Simulation summary

## α-AgF2 (Pbca)
r2SCAN+rVV10 results
heat of formation: -1.3 eV/atom
lab value: formation enthalpy = -360.1 kJ/mol (at 298 K, from a thermochemical table)

## cubic LiNiCuGa (F-43m)
r²SCAN results
net magnetization: 0.0 μB per atom

## orthorhombic K2CuTaS4 (Fddd)
r2SCAN+rVV10 results
net magnetization: 0.0 μB per atom

## trigonal KLi3S2 (P-3m1)
r2SCAN+rVV10 results
calculated band gap: 4.2 eV

## orthorhombic Ba2MnScO5 (Pnma)
r2SCAN+U results
net magnetization: 0.0 μB per atom

## Ir3Ge7-type Mo3Sb7
r²SCAN results
heat of formation: 0.0 eV/atom

## HgAs2 (P-3m1)
HSE06 results
calculated band gap: 0.6 eV

## rhombohedral Cr2V3Se6 (R-3)
r²SCAN results
crystal density: 5.72 g/cm3
decomposition energy ΔEd (compound minus competing phases): 10 meV atom⁻¹
energy of cohesion: 4.25 eV/atom

## tetragonal Ta4VSb4 (I4/m)
r²SCAN results
heat of formation: -0.2 eV/atom

## Li3BiF6 (Pmn21)
HSE06 results
calculated direct band gap: 6.84 eV

## tetragonal CuHgPS4 (I-4)
DD-RSH-CAM with spin-orbit coupling results
calculated lowest direct band-to-band transition energy minus band gap in DD-RSH-CAM: 0.34 eV

## cubic TiWRu2 (Fm-3m), spin polarisation off
r²SCAN results
atomic volume: 15 Å³ per atom

## triclinic Sb2(NH3)NH3Cl10 (P1)
r2SCAN+D4 results
net magnetization: 0.0 μB per atom

## orthorhombic RbCu2IBr2 (Cmcm)
r2SCAN+rVV10 results
heat of formation: -0.8 eV/atom

## orthorhombic Tl4HgTe3 (Iba2)
r2SCAN+rVV10 results
shear modulus μ: 10.7 GPa
Young modulus: 28.2 GPa

## Sr2As2O3Se2 (Fdd2)
r²SCAN results
atomic volume: 21 Å³ per atom